DFT results

Crystal & Space group & System & Functional & Remark & Result & experiment \\
\hline
TaMo₃Ru₁₀Co₂ & I4/mmm, #139 & at 2.5 GPa & PET-MAD-S 1.6 (machine-learned potential) & - & volume 14 Å3/atom & - \\
UAgGa & P63/mmc & - & HSE06 & - & calculated bandgap 0.0 eV & - \\
Pt2B & Pnnm & at 4 GPa & rSCAN & - & mean density of states in a window of roughly ±0.2 eV centred on EF 0.216 states/eV per atom & - \\
SrCrS₂ & P4/nmm, #129 & - & PBEsol & - & net spin moment 1.0 Bohr magnetons per atom & - \\
magnesium aluminium oxide spinel & - & -0.5% biaxial strain in the (110) plane & PBEsol & - & volume 9 Å3/atom & unstrained MgAl2O4 (Fd-3m): volume = 9.45 Å³/atom (diffraction) \\
Sn₂GeCuSe₄ & Pm, #6 & - & r²SCAN+rVV10 & - & theoretical density 5.832 g cm⁻³; mean nearest-neighbour (NN) spacing 2.533 Å; unit cell dimension a 4.625 Å; b-axis lattice constant 3.960 Å; unit cell dimension c 10.85 Å; lattice angle β of the conventional cell 98.97 degrees & - \\
Sr₅Cd & P4/mmm, #123 & - & r²SCAN & - & theoretical density 3.149 g cm⁻³; mean nearest-neighbour (NN) spacing 3.855 Å; unit cell dimension a 4.188 Å; unit cell dimension c 16.55 Å; average distance from the Cd site to its 8 nearest neighbors 3.522 Å & - \\
SnPtS₄ & P4̄m2, #115 & +3% uniaxial strain along [001], other dimensions held & HSE06 & - & calculated bandgap 2.3 eV & - \\
Co2NiAl5 & R-3m & - & MACE-MPA-0 (machine-learned potential) & - & volume 14 Å3/atom & - \\
Al₂Ga₃N₃As₂ & C2, #5 & +3% biaxial strain in the (001) plane, other dimensions held & HSE06 & - & electron band mass 0.13 m0 & - \\
Zr₃Ni₄Si₃Ge & Imm2, #44 & -2% biaxial strain in the (001) plane & MACE-MPA-0 (machine-learned potential) & - & total energy per atom referenced to zero strain 11.86 meV atom⁻¹; mean biaxial stress (tension positive) -6.661 GPa & - \\
CaPdO₃ & P6₃mc, #186 & on the lattice of CaNiO3 & HLE17 & - & calculated bandgap 1.8 eV & - \\
Fe₂Al₃ & P3̄m1, #164 & - & MACE-MPA-0 (machine-learned potential) & not the ground state & wavenumber of the lowest-lying optical phonon at the Brillouin zone centre (negative if imaginary) 141.1 cm^-1 & - \\
PdP2 & Pa-3 & on the lattice of NiP2 & HSE03 & - & calculated bandgap 0.8 eV & unstrained PdP2 (C2/c): band gap = 0.65 eV \\
Rh₇Ag & Fm3̄m, #225 & - & HSE12s & - & calculated bandgap 0.0 eV & - \\
TaRu₂Al₅ & I4/mmm, #139 & at 6 GPa & SCAN & - & mean density of states in a window of roughly ±0.2 eV centred on EF 0.596 states/eV per atom & - \\
nickel disulphide & Pnnm, #58 & - & PBEsol+DMFT & - & largest persistent d-electron local moment in the paramagnet 0.443 μ_B; instantaneous d-shell moment (maximum over sites) 1.123 μ_B; ratio of the quasiparticle effective mass to the band mass 1.845 & - \\
Pd₄Cu₃Ag₂ & Immm, #71 & - & r²SCAN & - & volume 14 Å3/atom & - \\
VFeCoGe & P4mm, #99 & - & r²SCAN & - & net spin moment 0.5 Bohr magnetons per atom & VFeCoGe (alloy, Im-3m): saturation moment per atom = 0.4481 μB (100 K, magnetization isotherm to 3 T) \\
SrPt₄O₈ & R3̄m, #166 & - & r²SCAN & - & volume 16 Å3/atom & - \\
Ti₅TaPt₆ & Cmmm, #65 & - & EAM (force field) & without LO-TO splitting & highest-frequency Γ mode without LO–TO splitting 250 cm^-1 & - \\
TiRuAl & Amm2, #38 & -3% uniaxial strain along [001] & PET-OMAD-S (machine-learned potential) & - & volume 15 Å3/atom & - \\
CsFe₂As₂ & I4/mmm, #139 & - & PBEsol & - & unit cell dimension a 3.698 Å; unit cell dimension c 15.18 Å; theoretical density 6.312 g cm⁻³; mean nearest-neighbour (NN) spacing 2.560 Å & a = 3.894 Å (single crystal, single-crystal diffraction) \\
RuSn₂ & I4/mcm, #140 & - & r²SCAN+SOC & - & mean density of states in a window of roughly ±0.4 eV centred on EF 0.632 states/eV per atom & - \\
Sr₂PtAuGa₁₂ & I4/mmm, #139 & - & HSE06 & - & calculated bandgap 0.0 eV & - \\
Ga2Si2S5O & Cm & - & r²SCAN & - & volume 18 Å3/atom & - \\
tin(IV) oxide & Fd3̄m, #227 & - & GW (G0W0 from r²SCAN) & - & calculated lowest direct bandgap 4.022 eV & SnO2 (P42/mnm): band gap = 3.7 eV (n-type) \\
AuTl & Pnma & - & PBEsol & - & wavenumber of the lowest-lying optical phonon at the Brillouin zone centre (negative if imaginary) 31.10 cm^-1 & - \\
Mg5CoNi2O8 & P4/mmm & - & HSE06 & not the ground state & net spin moment 0.4 Bohr magnetons per atom & - \\
HfPdPb & Pnma, #62 & on the lattice of HfCuPb & PBEsol & - & mean density of states in a window of roughly ±0.4 eV centred on EF 0.577 states/eV per atom & - \\
VO & P63mc & - & r²SCAN+SOC & - & mean density of states in a window of roughly ±0.4 eV centred on EF 1.017 states/eV per atom; structural energy difference relative to the R3̄m form 27.90 meV atom⁻¹ & - \\
Pb2SeTe & P4/mmm & - & HSE06 & - & volume 32 Å3/atom & - \\